| Crystal | Space group | Case | Functional | Theoretical smallest direct gap [eV] | expt. |
|---|---|---|---|---|---|
| B1 CaSe | - | (001) surface, thickness t = 5.9 Å | DFT (PBEsol) | 2.318 | bulk CaSe (NaCl type, Fm-3m): smallest direct gap 4.9 eV (single crystal, 2 K, direct gap at X point) |
| TiSiC2 | R3m | (11-20) surface, thickness t = 6.3 Å | DFT-LDA | 0.814 | - |
| 3C-SiC | F-43m | (110) surface, H-terminated 7.7 Å slab | HSE06@PBE | 3.159 | bulk SiC (cubic, F-43m): smallest direct gap 6.0 eV (300 K) |
| KCdSb | P4/nmm | (100) surface, thickness t = 4.8 Å | RPBE | 0.783 | - |
| SiGe | R-3m | - | DFT (PBE) | 0.398 | - |
| ZnSe | - | (11-20)-oriented film, approx. thickness 8 Å, S instead of the outermost Se | r2SCAN+D4+SOC | 2.599 | - |
| GeSiO4 | C2221 | (110) surface, 10.0 Å film | HSE06@PBE | 5.766 | - |
| CdHgZnS3 | P3m1 | (11-20) surface, 4.1 Å film | HSE06@PBE | 2.842 | - |
| Ca4Sb2Se | P-6m2 | (11-20) surface, 12.4 Å film | HSE06 hybrid DFT | 1.432 | - |
| AgInS2 | Pna21 | - | PW91 | 0.557 | band gap 1.94 eV (powder, diffuse reflectance) |
| alpha-PtO2 | P-3m1 | free-standing 2D crystal, 2 layers thick | DFT (PBEsol) | 2.011 | - |
| MoSSe | P-3m1 | sheet, 1 layer | DFT-LDA | 1.680 | - |